Computed values

Crystal; Symmetry; Case; Functional; Remark; Result; observed
ordered Sc0.5Al0.5N; P-4m2; (001) in-plane biaxial strain of -2%; r2SCAN meta-GGA; -; "energy relative to the unstrained cell 6.694 meV/atom; mean in-plane stress, positive in tension -4.345 GPa"; -
FrRuCl4F2; P-1; -; r2SCAN meta-GGA; not the ground state; calculated band gap 0.87 eV; -
1T-SnSe2; P-3m1; +2% strain applied along the [0001] axis; rev-vdW-DF2; -; "lowest optical phonon at the zone centre (negative if imaginary) 116.0 cm⁻¹; mean lattice thermal conductivity at 300 K 5.123 W/(m K); lattice thermal conductivity across the c axis at 300 K 7.199 W/(m K); lattice thermal conductivity along the c axis at 300 K 0.970 W/(m K); mean lattice thermal conductivity at 300 K with a single isotope of each element 5.202 W/(m K)"; unstrained SnSe2 (P-3m1): thermal conductivity = 6.9 W/(m K) (single crystal, in the basal plane, 300 K, laser flash), thermal conductivity = 0.9 W/(m K) (single crystal, along c, 300 K, laser flash)
W2Co3Al; Cmmm; -3.6% (001) biaxial strain, out-of-plane dimension fixed; TM; -; density of states within about 0.2 eV of the Fermi level 0.745 states/eV per atom; -
InTe; R3m; (0001) in-plane biaxial strain of -1.5%; rev-vdW-DF2; -; volume 35.4 Å³/atom; unstrained InTe (Fm-3m): volume = 29.22 Å³/atom (diffraction)
Lu3CuO6; P-1; -; r2SCAN meta-GGA; -; formation energy -3.06 eV/atom; -
ScPdGa; Cmcm; -; r2SCAN meta-GGA; -; volume 17.2 Å³/atom; -
MgCd4Se5; R3m; +2.4% biaxial strain in the (0001) plane, other dimensions held; HSE06 hybrid DFT; -; "calculated smallest direct gap 1.609 eV; energy relative to the unstrained cell 11.30 meV/atom; mean in-plane stress, positive in tension 2.520 GPa"; -
WRh3; P63/mmc; -; SOGGA; -; density of states within about 0.2 eV of the Fermi level 0.722 states/eV per atom; -
ordered In0.25Ga0.25Sc0.5N; R3m; -; DFT (PBEsol); -; static dielectric constant 12.8; -
AuGePSe; R3m; -; OFR2; -; "density of states within about 0.2 eV of the Fermi level 0.189 states/eV per atom; mean Fermi velocity 4.371 10⁵ m/s"; -
TaTiVSi6; Fmm2; -; PET-OMAD-S (machine-learned potential); without LO-TO splitting; highest zone-center phonon frequency 360 cm-1; -
K2ThI2Br4; C2/m; -; MS-B86bl; doubtful: it includes the strain energy of another functional's geometry; formation energy -1.66 eV/atom; -
rock-salt SrO; Fm-3m; (110) in-plane biaxial strain of +2.4%; r2SCAN meta-GGA; -; "density 4.819 g/cm³; mean distance to the nearest neighbour 2.598 Å; shortest distance from O to its first shell of neighbours 2.598 Å; longest distance from O to its first shell of neighbours 2.647 Å; strain normal to the (110) plane -1.402 %"; unstrained SrO (Fm-3m): density = 5.04 g/cm³
RbKPdBr3Cl; Pm; -; DFT (PBEsol); -; bulk modulus 12 GPa; -
NbAuAl; I4mm; -; MS2; -; volume 16.4 Å³/atom; -
CaLaBiTe; R3m; -; DFT-LDA; without LO-TO splitting; highest zone-center phonon frequency 186 cm-1; -
ordered CaAs0.25P2.75; P1; -; PET-OMat-S (machine-learned potential); -; "shear modulus (Hill average) 19.74 GPa; Young's modulus (Hill average) 49.31 GPa; Poisson's ratio (Hill average) 0.249; longitudinal speed of sound in a polycrystal 4.731 km/s; transverse speed of sound in a polycrystal 2.735 km/s; elastic Debye temperature 319.5 K"; -
K3HF2; Immm; -; r2SCAN meta-GGA; -; hole mass (harmonic mean over directions) 2.481 m_e; -
VIn3O4Cl4; Fmm2; -; LDA+U; -; largest spin moment on one atom 1.932 μB; -
orthorhombic B19 TiNi; -; -; MACE-MPA-0 (machine-learned potential); -; lowest optical phonon at the zone centre (negative if imaginary) 108.2 cm⁻¹; -
CsCo2P2; I4/mmm; -; HSE06 hybrid DFT; -; density of states within about 0.2 eV of the Fermi level 0.189 states/eV per atom; -
MgHg5SSe5; Cm; -; SevenNet-0 (machine-learned potential); without LO-TO splitting; highest zone-center phonon frequency 273 cm-1; -
InPt2Si2; C2/m; -; HSE06 hybrid DFT; -; lowest optical phonon at the zone centre (negative if imaginary) 54.46 cm⁻¹; -
Ti3IrCo2; P4/mmm; -; PBEsol+SOC; -; net magnetic moment 0.22 μB/atom; -
Al3P2Sb; I-4m2; (001) in-plane biaxial strain of -1%; DFT-LDA; -; volume 22.4 Å³/atom; -
ordered CuLuS0.5Te1.5; C2; -; MACE-MPA-0 (machine-learned potential); -; "shear modulus (Hill average) 25.18 GPa; Young's modulus (Hill average) 63.39 GPa; Poisson's ratio (Hill average) 0.259; longitudinal speed of sound in a polycrystal 3.252 km/s; transverse speed of sound in a polycrystal 1.855 km/s; elastic Debye temperature 209.1 K"; -
Al3B2As5; Imm2; -3% biaxial strain in the (100) plane; PBE0; -; calculated smallest direct gap 2.059 eV; -
CsInO2; R-3m; -; HSEsol; -; calculated band gap 3.51 eV; -
ordered Hf0.5Zr0.25Ti0.25O2; Cmmm; -; DFT (PBEsol); without LO-TO splitting; highest zone-center phonon frequency 792 cm-1; -
ordered CuHgScTe0.5S2.5; P1; -; DFT (PBEsol); -; formation energy -0.77 eV/atom; -
MgZn2Te3; P31m; -; GW (G₀W₀@r2SCAN); -; calculated smallest direct gap 2.590 eV; -